Computed values

tetragonal MnCoTiSi₂ (I4̄m2); DFT (PBEsol); V/N: 13 Å3/atom
Cd2Zn3Ga3 (R32), +2% biaxial strain in the (0001) plane; r²SCAN+D3(BJ); V/N: 17 Å3/atom
tetragonal NpRu₂Si₂ (I4/mmm); r2SCAN meta-GGA; V/N: 17 Å3/atom; vs experiment: volume 16.33 Å³/atom (diffraction)
cubic LuB₁₂ (Fm3̄m); r²SCAN-L; V/N: 8 Å3/atom
cubic ordered Sc₀.₂₅In₀.₇₅N (P4̄3m); HSE06 hybrid DFT; V/N: 15 Å3/atom
La4NiO8 (Cmmm), +1% uniaxial strain along [001]; r2SCAN meta-GGA; V/N: 14 Å3/atom
trigonal La₂Al₃LuO₉ (P3m1); SevenNet-0 (machine-learned potential); V/N: 12 Å3/atom
MgZnGeSiAs4 (I-4), +1.2% uniaxial strain along [110]; DFT (PBEsol); V/N: 23 Å3/atom
FeCr2Te4 (C2/m); PET-OMat-S (machine-learned potential); V/N: 23 Å3/atom
orthorhombic VB₄ (Immm); DFT (PBEsol); V/N: 8 Å3/atom
tetragonal YPd₂Sn₂ (I4/mmm); r2SCAN meta-GGA; V/N: 22 Å3/atom
trigonal ordered TaSnS₃.₅Se₀.₅ (P3m1), at 1 GPa; rVV10; V/N: 22 Å3/atom
Ca2HfBiO6 (R3); r2SCAN meta-GGA; V/N: 14 Å3/atom
cubic Cd₃SbCl₃ (Pm3̄m); r2SCAN meta-GGA; V/N: 26 Å3/atom
SrPd4O8 (R-3m); AM05; V/N: 15 Å3/atom
trigonal Ba₂MnO₃ (P3̄m1); PET-OMat-S (machine-learned potential); V/N: 18 Å3/atom; vs experiment: Ba2MnO3 (Cc): volume 17.88 Å³/atom (diffraction)
orthorhombic ScInTe₃ (Cmc2₁), -3% uniaxial strain along [100]; HSE06+D3; V/N: 33 Å3/atom
tetragonal CrOF₂ (P4/mmm); DFT (PBEsol) (remark: not the ground state); V/N: 13 Å3/atom
monoclinic ZrGe₂S₃Se₃ (Cm); r²SCAN+D3(BJ); V/N: 23 Å3/atom
rhombohedral ordered Bi₂Se₁.₅Te₁.₅ (R3m), +1.6% uniaxial strain along [11-20]; BEEF-vdW; V/N: 34 Å3/atom
InGa3P4 (P3m1); mBEEF; V/N: 22 Å3/atom
rhombohedral ordered In₁.₂₅Ga₀.₇₅NAs (R3m); r2SCAN meta-GGA; V/N: 20 Å3/atom
monoclinic NbWS₂Se₂ (Pm), +1.6% biaxial strain in the (001) plane; rev-vdW-DF2; V/N: 20 Å3/atom
fluorite-type PtAl2 (Fm-3m), -1% uniaxial strain along [111]; LAK; V/N: 17 Å3/atom; vs experiment: unstrained PtAl2 (Fm-3m): volume 17.20 Å³/atom (diffraction)
tetragonal CaPdCl₄ (I4/mcm); r2SCAN meta-GGA; V/N: 23 Å3/atom
tetragonal La₂Ir₃CuAl₄ (P4̄m2); DFT (PBEsol); V/N: 18 Å3/atom
orthorhombic ordered In₀.₆Al₀.₄As₀.₂Sb₀.₈ (Imm2); r2SCAN meta-GGA; V/N: 31 Å3/atom
cubic Ru₆CoNi (Pm3̄); SevenNet-l3i5 (machine-learned potential); V/N: 13 Å3/atom
Ni7Cu2 (P-31m), at 8 GPa; r2SCAN meta-GGA; V/N: 10 Å3/atom
trigonal NbSn₃S₂Se₆ (P3m1); rev-vdW-DF2; V/N: 24 Å3/atom
monoclinic ordered Mg₀.₅Zn₀.₅SnP₂O₈ (C2/m), +1.5% biaxial strain in the (001) plane; DFT (PBEsol); V/N: 12 Å3/atom
tetragonal Hf₄MoC₂N₃ (I4mm); DFT (PBEsol); V/N: 11 Å3/atom